Benchmark for Pb3SI3Br (P21/m)

Volume. Calculations give 34.81 Å³/atom with r2SCAN+rVV10, 37.88 Å³/atom with GGA-PBE and 33.26 Å³/atom with HSE06+D3. Measurements give 34.20 Å³/atom (293 K, diffraction).